At the r2SCAN+D4 level, the (1 1 0) zinc-blende mercury telluride surface (13.8 Å film) (remark: doubtful: it includes the strain energy of another functional's geometry) shows a surface energy γ of 0.23 J/m².
According to HSEsol, Ba2NbRuO6 (Fm-3m) has a maximum spin magnetic moment on a single atom of 0.658 Bohr magnetons.
At the MS2 level, VAsBr (#156) shows a net spin moment of 0.34 μB/atom.
At the PBE+D3(BJ) level, Sb2Te3 (antimony(III) telluride) (#166) shows a unit cell dimension a of 4.265 Å, a cell parameter along the c axis of 29.74 Å, a ρ of 6.661 g/cc, an average nearest-neighbor distance ⟨dNN⟩ of 3.029 Å and a mean interlayer spacing ⟨d⟩ of 9.912 Å. Experimentally, Sb2Te3 (R-3m) has a = 4.27, c = 30.4 Å (single crystal, approximate, hexagonal cell) and a density of 6.44 g/cm³ (298 K).
At the PBE level, substitutional lutetium on the lanthanum site (Lu(La)) in alpha-ThSi2-type lanthanum disilicide (1 in 10) shows a mean density of states in a window of roughly ±0.4 eV centred on EF of 0.498 states/eV per atom.
At the HSE06@PBE level, a 2D form of α-germanium selenide (#62) (2 layers) shows a calculated Eg^dir of 1.499 eV. Measurements on GeSe (Pnma) find a smallest direct gap of 1.52 eV (nanostructure, 4 layers, diffuse reflectance).
According to LDA, the (11-20) surface of ZnSiN2 (zinc silicon nitride) (#166) (4.2 Å film) (remark: doubtful: it includes the strain energy of another functional's geometry) has a surface energy γ of 3.18 J/m².
At the LDA level, a neutral H interstitial in YSc2N3 (P-3m1) (24-atom cell, from the pure elements) (remark: doubtful: it includes the strain energy of another functional's geometry) shows a formation energy of 0.24 eV.
According to r2SCAN, the (0 1 0) ordered GaAs0.25Sb0.75 surface (#8) (8.5 Å film) has an ionization energy of 4.85 eV.
At the PBE+D3(BJ) level, a sheet of AlGaCl6 (C2) (1 layer) shows an average nearest-neighbor distance ⟨dNN⟩ of 2.341 Å, a thickness t measured between outermost atomic centres of 2.706 Å and a unit cell dimension a of 6.001 Å.
At the PET-OMAD-S+D3(BJ) (machine-learned potential) level, Al2AsSb (Pmn21) shows an average volume per atom of 25.0 A^3/atom.
According to PBE+D3(BJ), the (1 1 0) zinc-blende boron phosphide surface (#216) (14.4 Å film) has an ionization energy of 5.48 eV.
At the MACE-MPA-0 (machine-learned potential) level, GaB3P4 (#215) shows a bulk modulus of 121 GPa.
At the r2SCAN+rVV10 level, the (010) surface of NbWGe2Si2 (Cm) (9.8 Å film) shows a mean density of states in a window of roughly ±0.2 eV centred on EF of 0.469 states/eV per atom.
At the PBEsol level, the (001) surface of PdSb2 (Pa-3) (6.6 Å film) shows a vacuum work function of 4.57 eV.
According to PBE, substitutional carbon on the nitrogen site (C(N)) (site 1 of 3) in ordered Ta0.2Nb0.8N (#187) (1 in 20) (remark: doubtful: it includes the strain energy of another functional's geometry) has a substitution energy of 1.58 eV.
According to PBE, Lu4ScGaAl2O12 (#146) (remark: doubtful: it includes the strain energy of another functional's geometry) has an energy relative to the composition-weighted average of Lu2GaAlO6 and Lu2ScAlO6 in their R3 forms of 1.655 meV/atom.
At the r2SCAN level, the (1 1 1) surface of K2Te (potassium telluride) (#225) (14.3 Å film) shows an ionization energy of 3.65 eV.
According to PBEsol, the (1 0 0) surface of calcium manganese germanide CaMn2Ge2 (#139) (5.9 Å film) has a mean density of states in a window of roughly ±0.2 eV centred on EF of 0.653 states/eV per atom, an electron spin polarization in an energy window around EF of -30.21 % and a maximum spin magnetic moment on a single atom of 2.821 Bohr magnetons.
At the PBE level, substitutional platinum on the cobalt site (Pt(Co)) (site 1 of 2) in Ta-W-Co compound TaWCo6 (#187) (16.7% Pt) shows a mean density of states in a window of roughly ±0.4 eV centred on EF of 0.762 states/eV per atom, an electron spin polarization in an energy window around EF of -11.53 %, a M_tot per cell of 1.739 Bohr magnetons and a maximum spin magnetic moment on a single atom of 0.521 Bohr magnetons.
At the SevenNet-0 (machine-learned potential) level, HfTi2N3 (R32) shows a G_VRH of 122.0 GPa, a Young's modulus E in the Hill approximation of 319.3 GPa, a maximum zone-centre vibrational frequency of the computational cell of 537.1 cm^-1, an energy relative to the composition-weighted average of TiN and HfN in their P-6m2 forms of -14.73 meV/atom, a VRH Poisson's ratio of 0.308 and a longitudinal sound velocity vl (polycrystalline) of 7.298 km/s.
At the PBEsol level, V substituting for Cr (site 1 of 3) in ZrCr3Al2C2 (P3m1) (1 in 12) (remark: doubtful) shows a mean density of states in a window of roughly ±0.4 eV centred on EF of 0.681 states/eV per atom, a M_tot per cell of 2.742 Bohr magnetons and a maximum spin magnetic moment on a single atom of 0.651 Bohr magnetons.
According to HSE06, ordered CdTe0.25Se0.75 (#215) (remark: doubtful: it includes the strain energy of another functional's geometry) has an energy relative to the composition-weighted average of CdTe and CdSe in their F-43m forms of 11.92 meV/atom.
According to HSE06@PBE, the (11-20) α-germanium telluride surface (#160) (16.9 Å film) has a calculated bandgap energy of 1.01 eV. Experiment gives bulk GeTe (distorted rock salt, R3m) a band gap of 0.6 eV.